Crystal  Space group  System  observed  Functional  Volume [Å^3/atom]
Cs2KIrBr6  Fm-3m  -  -  GGA-PBEsol  34.0
Ga2Al2As3P  Cmm2  -  -  PET-OMAD-S (machine-learned potential)  22.2
MgCd2HgS4  Amm2  -  -  GGA-PBEsol  24.3
TiPtSi  P-62m  -  -  GGA-PBEsol  14.6
Ga2NAs  P3m1  (0001)-plane biaxial strain: -0.5%  -  PET-MAD-S 1.6 (machine-learned potential)  16.6
Pb6Se3S2  C2/m  -  -  r²SCAN  29.5
In4SbP3  Cm  -  -  GGA-PBEsol  27.5
Ir4PdAuZn6  I4/mmm  uniaxially strained by +2% along [001]  -  HSE  14.1
Ga3P2Bi  P3m1  -  -  vdW-DF  26.6
Ti3Ir2Pt  P4/mmm  (001)-plane biaxial strain: +2.4%  -  revTPSS  15.1
cubic CsPbF3  -  -  volume 22.12 Å³/atom (diffraction)  GGA-PBEsol  22.3
Zr2WN3  C2/m  -  -  HSE  11.2